We ran r2SCAN+rVV10 on orthorhombic ordered SrCaSi0.5Ge0.5(100) (Pmn2_1) (9.8 Å thick layer) and found that its electron affinity (EA) is 2.60 eV.

When the (001) surface of HfZrO4 (P21) (10.5 Å film) is calculated with AM05, the electron affinity (EA) is 0.72 eV.

When a neutral vacant O site (site 2 of 3) in rhombohedral MgNi4O5 (R-3m) (40-atom simulation cell, with respect to the elemental phases) is calculated with DFT (PBEsol), the formation energy E_f is 1.90 eV.

When the (010) surface of MnP-type PdSi (Pnma) (5.2 Å film) is calculated with DFT (PBEsol) (remark: doubtful: it includes the strain energy of another functional's geometry), the specific surface energy is 1.46 J m-2.

We ran DFT (PBE) on tetragonal RuNi6Al7 (P4/mmm) and found that its electronic DOS in a window of about ±0.4 eV centered on the Fermi energy is 0.449 states/eV per atom.

We ran PET-OMAD-S (machine-learned potential) on In4Sb3As (P-43m) and found that its polycrystalline shear modulus in the Voigt-Reuss-Hill approximation is 20.68 GPa, its isotropic Young's modulus in the Voigt–Reuss–Hill (VRH) scheme is 53.52 GPa, its energy relative to the composition-weighted average of InSb and InAs in their F-43m forms is 11.65 meV atom⁻¹, its VRH Poisson's ratio is 0.294, its empirical Vickers hardness estimate is 3.122 GPa and its speed of sound (longitudinal, polycrystalline) is 3.535 km s⁻¹.

When the (100) surface of LaZn2InAs (P4/nmm) (9.4 Å film) is calculated with DFT (PBE), the specific surface energy is 0.60 J m-2.

We ran DFT (PBEsol) on monoclinic IrPtGeSi (P2_1/m) and found that its shortest interatomic distance is 2.379 Å.

When monoclinic ordered Si0.5Sn0.25Ge0.25 (P2_1/m) is calculated with PET-MAD-S 1.6 (machine-learned potential), the energy relative to the composition-weighted average of SiSn and SiGe in their R-3m forms is 23.27 meV atom⁻¹.

We ran DFT-LDA on monoclinic Mo2WS6 (Cm) (remark: doubtful: it includes the strain energy of another functional's geometry) and found that its energy relative to the composition-weighted average of MoS2 and WS2 in their R3m forms is -2.139 meV atom⁻¹.

We ran DFT (PBEsol) on monoclinic BeZnCdTe3 (Cc) and found that its mean atomic volume is 27.6 A^3/atom.

When monoclinic Cu3In2AlO6(100) (C2/m) (15.2 Å thick layer) is calculated with DFT (PBE), the IP is 4.96 eV.

We ran DFT (PBE) on Ba3Cd2Sb4 (C2/m) and found that its mean atomic volume is 36.1 A^3/atom. Experimentally, it has a volume of 34.31 Å³/atom (120 K, diffraction).

We ran PBEsol+D3(BJ) on an ultrathin sheet of ε-gallium selenide (1 monolayer) and found that its IP is 5.90 eV. Measurements on GaSe (P-6m2) find an ionisation energy of 5.4 eV (ultraviolet photoemission in ultrahigh vacuum).

When rhombohedral PbSi9(11-20) (R3m) (5.9 Å thick layer) is calculated with DFT-LDA, the IP is 4.35 eV.

When orthorhombic PtNiGeSi (Pmn2_1) is calculated with RPBE, the electronic DOS in a window of about ±0.2 eV centered on the Fermi energy is 0.267 states/eV per atom.

When the (100) surface of Sr2TiSnO6 (I4/m) (11.3 Å film) is calculated with DFT (PBE), the electron affinity (EA) is 3.57 eV.

We ran DFT (PBE) on trigonal WAlN2(11-20) (P3m1) (4.5 Å thick layer) and found that its specific surface energy is 1.51 J m-2.

We ran DFT (PBEsol) on Sn substituting for Si in FeB-type TiSi (Pnma) (1 in 16) and found that its electronic DOS in a window of about ±0.4 eV centered on the Fermi energy is 0.416 states/eV per atom.

We ran DFT (PBEsol) on the (10-10) surface of TaCr2 (P63/mmc) (8.4 Å film) (remark: doubtful) and found that its nearest-neighbor distance averaged over all atoms is 2.446 Å, its z_max − z_min of the slab's atomic positions is 6.932 Å and its shortest interatomic distance is 2.203 Å.

We ran PBE+D3(BJ) on orthorhombic ordered W0.25Mo0.75S2 (Pmm2) and found that its unit-cell parameter a is 3.150 Å, its cell parameter along the b axis is 12.09 Å and its lattice parameter c is 5.457 Å.

We ran RPBE on D019 MoCo3(10-10) (P6_3/mmc) (4.4 Å thick layer) and found that its work function φ is 4.11 eV.

We ran r2SCAN+D3(BJ) on monoclinic ordered GaSe0.75S0.25 (Cm) and found that its unit-cell parameter a is 16.06 Å, its cell parameter along the b axis is 3.711 Å, its lattice parameter c is 6.423 Å, its density ρ is 4.797 g/cc, its nearest-neighbor distance averaged over all atoms is 2.405 Å and its conventional unit-cell parameter β is 97.57 °.

We ran SevenNet-0 (machine-learned potential) on a neutral vacant O site (4-fold site) in trigonal lanthanum yttrium oxide (P3m1) (30-atom simulation cell, with respect to the elemental phases) and found that its formation energy E_f is 6.50 eV.